First-principles data

orthorhombic WTiSi₂ (tungsten titanium silicide) (Pmc2₁), +2% [001] uniaxial strain by GGA-PBEsol -> lattice constant a 3.877 Å, lattice constant b 4.807 Å, lattice constant c 6.112 Å, density 8.393 g/cm³, mean distance to the nearest neighbour 2.473 Å, shortest distance from W to its first shell of neighbours 2.502 Å
tetragonal La₂FeAlO₆ (lanthanum iron aluminum oxide) (P4/mmm), at 4.5 GPa by RPBE (remark: doubtful) -> largest spin moment on one atom 2.352 μB
trigonal InGaPAs (P3m1) by PBE+D3(BJ) -> formation energy -0.22 eV per atom
tetragonal NaCuB₂Te₄ (I422), at 4 GPa by GGA-PBEsol -> calculated band gap 0.00 eV
monoclinic ordered Sn₀.₅Ge₀.₅O₂ (Cc) by GGA-PBE -> formation energy -1.41 eV per atom
tetragonal Li₂CdSiTe₄ (I4̄) by PET-OMAD-S (machine-learned potential) -> elastic constant C44 16.62 GPa
HfTa3Si4 (Pm) by GGA-PBEsol -> calculated band gap 0.00 eV
cubic ordered Zn₀.₂₅Hg₀.₇₅Te (P4̄3m) by PET-OMat-S (machine-learned potential) -> volume 35.0 Å³ per atom
WMo3S4Te4 (Pm) by MS2 -> calculated smallest direct gap 1.062 eV
InAl2F9 (P4/mmm), at 3 GPa by mBJ -> hole mass (harmonic mean over directions) 3.629 m_e
orthorhombic ordered Sn₀.₅Si₀.₅O₂ (Cmmm), +0.5% [100] uniaxial strain by GW (G0W0@LDA) -> calculated band gap 3.79 eV
monoclinic As₃SbSeTe₅ (Cm) by PET-OMAD-S (machine-learned potential) -> formation energy -0.06 eV per atom
tetragonal La₂NiTiO₆ (lanthanum nickel titanium oxide) (P4/mmm), same cell size and shape as La₂NiHfO₆ by GGA-PBE -> density of states within about 0.2 eV of the Fermi level 0.186 states/eV per atom, spin polarisation near the Fermi level -2.13 %, largest spin moment on one atom 1.046 μB; vs experiment: unstrained La2NiTiO6 (P21/c): ordered moment = 2.05 μB (for Ni, 1.5 K, neutron powder diffraction)
HfZr3O8 (P-4m2), +0.8% biaxial strain in the (001) plane by GGA-PBE -> energy relative to the unstrained cell 2.283 meV/atom, mean in-plane stress, positive in tension 4.215 GPa
tetragonal Ba₂TiSnO₆ (barium titanium tin oxide) (P4/mmm), -1% [001] uniaxial strain by HSE -> calculated smallest direct gap 4.369 eV
orthorhombic ordered Hf₀.₅Ti₀.₅Si (Cmmm) by LDA (remark: doubtful) -> mean Fermi velocity 4.306 10⁵ m/s
cubic In-Pb compound InPb (Pm3̄m) by r²SCAN -> volume 28.8 Å³ per atom
orthorhombic Cu-In compound CuIn₂ (Amm2) by PET-OMAD-S (machine-learned potential) -> volume 21.4 Å³ per atom
rhombohedral Ti₄VN₅ (titanium vanadium nitride) (R3̄m) by TPSS (remark: doubtful: it includes the strain energy of another functional's geometry) -> formation energy -1.66 eV per atom
tetragonal LuPd₂Si₂ (lutetium palladium silicide) (I4/mmm) by r²SCAN -> volume 16.6 Å³ per atom
monoclinic YLuSi₂O₇ (C2/m) by BLYP (remark: doubtful: it includes the strain energy of another functional's geometry) -> formation energy -3.37 eV per atom
C14 ScFe2 (P63/mmc), spins ferromagnetic by r²SCAN -> density of states within about 0.4 eV of the Fermi level 0.610 states/eV per atom, spin polarisation near the Fermi level -20.19 %, largest spin moment on one atom 2.288 μB
cubic BaLaTi₂O₆ (barium lanthanum titanium oxide) (Fm3̄m) by r²SCAN -> density of states within about 0.2 eV of the Fermi level 0.271 states/eV per atom
zinc-blende ZnS (F4̄3m), +1.6% [001] uniaxial strain, lateral dimensions fixed by GGA-PBE -> hole mass (harmonic mean over directions) 0.360 m_e, energy relative to the unstrained cell 1.311 meV/atom, uniaxial stress, positive in tension 1.512 GPa; vs experiment: unstrained ZnS (zincblende, F-43m): hole mass = 0.59 m_e (300 K)
orthorhombic HgCdSeTe (Pmm2), (010) biaxial strain, ε_∥ = -4.5%, ε_⊥ = 0 by Stillinger-Weber (force field) -> energy relative to the unstrained cell 45.28 meV/atom, mean in-plane stress, positive in tension -5.631 GPa
LuSi (Cmcm) by GGA-PBEsol -> lowest optical phonon at the zone centre (negative if imaginary) 110.0 cm⁻¹
tetragonal Ca₂ZrTiO₆ (calcium zirconium titanium oxide) (I4/m) by SevenNet-l3i5 (machine-learned potential) -> volume 12.5 Å³ per atom
elemental silver, at 12 GPa by GGA-PBEsol -> density of states within about 0.2 eV of the Fermi level 0.248 states/eV per atom, mean Fermi velocity 14.60 10⁵ m/s, melting point 1810 K; vs experiment: Ag (Fm-3m) at ambient pressure: melting point = 961 °C (99.9% pure)
hexagonal ordered Ta₀.₅Nb₀.₅N (P6̄) by GGA-PBEsol -> lattice constant a 5.189 Å, lattice constant c 5.786 Å, density 11.15 g/cm³, mean distance to the nearest neighbour 2.075 Å
trigonal ordered Ta₀.₅Nb₀.₅S₂ (P3̄m1) by optB88-vdW -> formation energy -1.32 eV per atom
rhombohedral Mg₂TiSiO₆ (R3), +3% [0001] uniaxial strain by r²SCAN -> calculated band gap 3.77 eV
CoAu2Cu3 (P2/m), -0.5% biaxial strain in the (001) plane by PET-OMat-S (machine-learned potential) -> energy relative to the unstrained cell 0.532 meV/atom, mean in-plane stress, positive in tension -1.250 GPa